KO (P4_2/mnm); BLYP; calculated direct gap Eg,dir: 1.724 eV
BiNO2F6 (Cmmm); r2SCAN+D3(BJ) (remark: without LO-TO splitting); highest Γ-point phonon frequency: 2453 cm⁻¹
CaSrSb4 (P-1); PBEsol; crystal density: 5.896 g cm⁻³; mean distance to the closest neighbouring atom: 3.052 angstrom; lattice parameter a: 6.382 angstrom; lattice parameter b: 6.389 angstrom; lattice parameter c: 8.921 angstrom; average distance d_avg from Sr to the 10 nearest atoms: 3.402 angstrom
InPdHf4 (P2/m); HSEsol+SOC; cell volume per atom: 20 Å^3/atom
antiperovskite Sc3InN (Pm-3m), -1.2% uniaxial strain along [110]; HISS; cell volume per atom: 17 Å^3/atom [experiment: unstrained Sc3InN (Pm-3m): volume 17.60 Å³/atom (diffraction)]
In3AgLa2 (P3m1), at 1.5 GPa; HSE06 (remark: without LO-TO splitting); highest Γ-point phonon frequency: 163 cm⁻¹
Mo2Al3 (Fdd2); PBEsol; electronic DOS in a window of about ±0.2 eV centered on the Fermi energy: 0.696 states/eV per atom; G_VRH: 76.45 GPa; E_VRH: 198.9 GPa; Voigt-Reuss-Hill Poisson ratio ν_VRH: 0.301; aggregate compressional wave velocity VP: 6.632 km s⁻¹; transverse sound velocity vt of the polycrystalline aggregate: 3.537 km s⁻¹
GaHg2CsSe4 (I222); r2SCAN+D4 (remark: doubtful: it includes the strain energy of another functional's geometry); formation energy from the elements: -0.7 eV/atom
ZrNiSn (P63mc); HSE06; formation energy from the elements: -0.7 eV/atom
Ba3BiO (Pm-3m); PET-OMAD-S (machine-learned potential); aggregate compressional wave velocity VP: 3.206 km s⁻¹; transverse sound velocity vt of the polycrystalline aggregate: 1.859 km s⁻¹; elastic Debye temperature θD: 194.9 K
SnTiS2Se2 (Pm), at 6 GPa; PBEsol+SOC; electronic DOS in a window of about ±0.2 eV centered on the Fermi energy: 0.261 states/eV per atom
NaF (P6_3/mmc); PBEsol; softest optical mode frequency at q = 0 (negative if unstable): 141.7 cm⁻¹; average lattice thermal conductivity at 300 K: 15.07 W/m·K; in-plane (⊥ c) lattice thermal conductivity at 300 K: 11.68 W/m·K; lattice thermal conductivity κL along c at 300 K: 21.84 W/m·K; average lattice thermal conductivity of the isotopically pure crystal at 300 K: 15.07 W/m·K [experiment: NaF (Fm-3m): thermal conductivity 10.5 W/(m K) (polycrystal, 273 K, pressed at 8000 atm), thermal conductivity 18.4 W/(m K) (300 K); NaF (cubic, Fm-3m): thermal conductivity 22 W/(m K) (single crystal, 250 K)]
RhZr2Mg (P4mm), at 6 GPa; revTPSS; electronic DOS in a window of about ±0.2 eV centered on the Fermi energy: 0.465 states/eV per atom; average Fermi velocity: 4.171 10⁵ m/s
InGa3Te3S (P3m1), +2% biaxial strain in the (0001) plane, other dimensions held; r2SCAN+D3(BJ); E_strained − E_unstrained: 7.154 meV per atom; direction-averaged in-plane stress σip (positive for tension): 1.859 GPa
Zn3Cd2MgS6 (P3m1); r²SCAN; formation energy from the elements: -1.0 eV/atom
CaAg2Se2 (P-3m1); PBEsol; cell volume per atom: 22 Å^3/atom
Ba2KSbO5 (Immm), on the lattice of KBa2BiO5; GAM; mean electronic dielectric constant ε∞: 3.684; static refractive index n(0) averaged over directions: 1.919
gamma′-GaSe, at 2 GPa; r2SCAN+D3(BJ); calculated bandgap: 1.2 eV [experiment: GaSe (layered bulk, P-6m2) at ambient pressure: band gap 2.1 eV (photoluminescence)]
ScAs3Te6 (R3m); TASK; calculated direct gap Eg,dir: 0.785 eV
CoIr5 (P4/mmm); PET-OMat-S (machine-learned potential); highest Gamma-point phonon wavenumber of the calculated cell: 240.1 cm⁻¹
Mo2SrSiGeC (P4mm); rev-vdW-DF2 (remark: doubtful: it includes the strain energy of another functional's geometry); ΔE_mix vs. P4/mmm SrMo2Si2C and P4/mmm SrMo2Ge2C: -5.509 meV per atom
SnSeS4 (P2/m); rVV10; softest optical mode frequency at q = 0 (negative if unstable): -47.84 cm⁻¹
AlIn4AsSb4 (R3m); HSE06; cell volume per atom: 33 Å^3/atom
InPt2Ti (Fm-3m), on the lattice of TiNi2In; GAM (remark: without LO-TO splitting); highest Γ-point phonon frequency: 260 cm⁻¹
CNAS (Ca3Al3Si2NbO14); PBEsol; mean electronic dielectric constant ε∞: 3.415; static refractive index n(0) averaged over directions: 1.848; birefringence (ne − no): 0.068
CdYCsBr6 (P312); r²SCAN; formation energy from the elements: -1.9 eV/atom
BaCa2La (P4/mmm); r²SCAN; softest optical mode frequency at q = 0 (negative if unstable): 46.15 cm⁻¹
Cs2Sb2SeTe3 (P1); r²SCAN (remark: without LO-TO splitting); highest Γ-point phonon frequency: 224 cm⁻¹
TiZrAs2 (P-3m1); LDA; softest optical mode frequency at q = 0 (negative if unstable): 74.96 cm⁻¹
Nb4N2SnS (P-6m2), on the lattice of Nb4B2SnS; HSE06; calculated bandgap: 0.0 eV
BaTe3 (C2/m); LDA; formation energy from the elements: -0.9 eV/atom
TiCrSn2O8 (Immm); PET-OMat-S (machine-learned potential); highest Gamma-point phonon wavenumber of the calculated cell: 748.0 cm⁻¹